Calculations on cesium copper hafnium selenide (CsCuHfSe₃) (Cmcm) with r²SCAN+rVV10 yield a heat of formation of -1.3 eV per atom.
Calculations on hafnium titanium nitride (HfTi₂N₄) (Cmcm) (temperature: 1600) with PET-MAD, by classical dynamics at 300 K yield a linear thermal expansivity at 300 K by molecular dynamics using a universal machine-learned force field of 10.1 ppm/K.
With r²SCAN, we obtain for the (10-3) surface of Pb7Bi4Se13 (C2/m) a surface energy σ of 0.3 J/m^2.
Calculations on strontium bismuth vanadium oxide (Sr₂BiV₃O₁₁) (P1̄) with r²SCAN+U yield a heat of formation of -2.6 eV per atom.
With HSE06, we obtain for Cs₁₆Hg₇SnI₈Br₂₄ (Cm) a heat of formation of -1.4 eV per atom.
Calculations on SrIr2O6 (Pnma) with r²SCAN yield a volume per atom of 12 Å³ per atom.
Calculations on CuAl₂AsSe₂ (I4̄m2) with r²SCAN+rVV10 yield a theoretical band gap of 1.1 eV.
With r²SCAN, we obtain for a (0001)-oriented surface of iridium germanide (Ir₂Ge₃) (P6₃/mmc) a surface energy σ of 0.9 J/m^2.
With r²SCAN+rVV10, we obtain for BaAl2Ge2 (Pnma) a volume per atom of 24 Å³ per atom. As measured, it has a volume of 23.98 Å³/atom (diffraction).
Calculations on a (310)-oriented surface of indium aluminum nitride (InAl₂N₃) (Cmc2₁) with LDA yield a surface energy σ of 2.1 J/m^2.
Calculations on bismuth scandium oxide (BiScO₄) (P2/c) with HSE06 yield a theoretical Eg (direct) of 2.63 eV and a theoretical Eg (with SOC) of 2.64 eV.
Calculations on a (150)-oriented surface of Hf₃CSb (Cmcm) with r²SCAN yield a surface energy σ of 1.6 J/m^2.
With r²SCAN+D4, we obtain for ZnSb₂Te₄ (R3̄m) a modulus of rigidity (G) of 8 GPa and an elastic modulus (E) of 23 GPa.
Calculations on spinel MgRh₂O₄ with DD-RSH-CAM with spin-orbit coupling yield a theoretical band gap of 4.2 eV.
Calculations on rhodium gallium silicide (Rh₄Ga₃Si) (R3) with r²SCAN yield a bulk modulus B0 of 193 GPa.
Calculations on D024 HfPd3 (P63/mmc) with r²SCAN+rVV10 yield a magnetic moment per atom of 0.0 μB/atom.